First-principles data

formula	space group	case	theory	remark	result	experimental value
laurite (RuS2)	-	-	GW (G0W0 from PBE)	-	theoretical band gap 0.54 eV	band gap 1.4 eV
SrCaCd4P4	C2/m	-	PET-OMAD-S (machine-learned potential)	-	bulk modulus 56 GPa	-
smithsonite (ZnCO3)	R-3c, no. 167	-	PBEsol	-	hole mass (harmonic mean over directions) 1.658 m_e; shear modulus (Hill average) 55.25 GPa; Young's modulus (Hill average) 145.3 GPa; elastic constant C11 257.9 GPa; elastic constant C12 116.6 GPa; elastic constant C13 81.99 GPa	-
cubic HfNi2Al	Fm-3m, no. 225	using the HfPd2Al cell parameters	TPSS	-	density of states within about 0.2 eV of the Fermi level 0.782 states/eV per atom; mean Fermi velocity 3.722 10⁵ m/s; largest spin moment on one atom 0.000 μB	-
trigonal Zr2VN3	P-3m1, no. 164	-	WC	doubtful	density of states within about 0.2 eV of the Fermi level 0.499 states/eV per atom	-
TaWNbRu	F-43m	-	MACE-MPA-0 (machine-learned potential)	-	energy of formation -0.13 eV per atom	-
A15 Nb3Sb	-	-	PET-OMAD-S (machine-learned potential)	-	bulk modulus 166 GPa	-
W	Im-3m	-2% biaxial strain in the (001) plane	PBEsol	-	density of states within about 0.2 eV of the Fermi level 0.462 states/eV per atom; mean Fermi velocity 8.480 10⁵ m/s; Drude plasma energy (mean over directions) 8.142 eV; Drude plasma energy (in the basal plane) 8.210 eV; Drude plasma energy (along c) 8.002 eV; resistivity times mean free path, ρλ (mean over directions) 7.314 10⁻¹⁶ Ω m²	W (Im-3m): product of resistivity and mean free path 10.1 10⁻¹⁶ Ω m² (film, by Fuchs' model, Fuchs-Sondheimer fit of resistivity against thickness); unstrained W (Im-3m): plasma energy 6.41 eV (Drude fit by eye to infrared optical constants), plasma energy 6.2 eV (295 K, Drude fit)
PtCuAl	P3m1	-	EAM (force field)	doubtful: it relaxed to a cell whose proportions differ from the given one's by over 8%	elastic constant C44 39.13 GPa; Poisson's ratio (Hill average) 0.359; longitudinal speed of sound in a polycrystal 4.297 km/s; transverse speed of sound in a polycrystal 2.016 km/s; elastic Debye temperature 280.4 K	-
tetragonal InAl2N3	I-4m2, no. 119	-	PBE	-	theoretical band gap 1.63 eV	-
Ag	-	ε_biax = -0.75% in the (001) plane	PBEsol+SOC	doubtful: the k-mesh, or the interpolation on it, may be too coarse	energy relative to the unstrained cell 0.348 meV/atom; mean in-plane stress, positive in tension -0.508 GPa	-
tetragonal TiSiC2	P-4m2, no. 115	(110) plane strained biaxially by -2.4%, remaining dimensions unchanged	HSEsol	doubtful: the step to a band edge, which was taken from another method's bands, may not hold here	theoretical band gap 1.51 eV	-
zinc-blende GaSb	F-43m	-	MS2	-	mean electron mass 0.03 electron masses	electron mass 0.041 m_e (300 K)
alpha-Sc	-	-	PBEsol	-	volume 23.6 Å³ per atom	volume 25.00 Å³/atom (diffraction)
cubic NiP2	Pa-3, no. 205	-	PBEsol	-	shear modulus (Hill average) 103.1 GPa; Young's modulus (Hill average) 256.1 GPa; elastic constant C11 374.4 GPa; elastic constant C12 60.66 GPa; elastic constant C44 77.41 GPa; Poisson's ratio (Hill average) 0.242	-
TaVC	P3m1	-	optB86b-vdW	-	energy of formation -0.54 eV per atom	-